Computed values

Measurements on HfRu (Pm-3m) find a = 3.225 Å (diffraction).
Q: What does DFT (PBEsol) give for B2 HfRu (Pm-3m)?
A: The lattice constant a is 3.210 Å, the density is 14.03 g/cm³ and the mean distance to the nearest neighbour is 2.780 Å.

Task: estimate the DFT (PBE) result for a two-dimensional crystal of WMoTe4 (tungsten molybdenum telluride).
Answer: lattice constant a 3.556 Å, lattice constant b 6.160 Å, mean distance to the nearest neighbour 2.737 Å and height between the outermost atoms 3.624 Å

Q: What does DFT (PBE) give for TlIn2P3 (thallium indium phosphide) (I-4m2)?
A: The lattice constant a is 4.253 Å, the lattice constant c is 18.01 Å, the density is 5.372 g/cm³ and the mean distance to the nearest neighbour is 2.593 Å.

Experimentally, BeI2 (Ibam) has a = 6.025, b = 11.316, c = 6.035 Å (diffraction, on the paper's own axes). Experimentally, unstrained BeI2 (orthorhombic, Ibam) has a density of 4.325 g/cm³ (298 K).
Q: What does PBE+D3(BJ) give for α-beryllium iodide (+0.8% [001] uniaxial strain)?
A: The lattice constant a is 5.945 Å, the lattice constant b is 11.23 Å, the lattice constant c is 6.024 Å, the density is 4.340 g/cm³, the mean distance to the nearest neighbour is 2.420 Å and the shortest distance from I to its first shell of neighbours is 2.420 Å.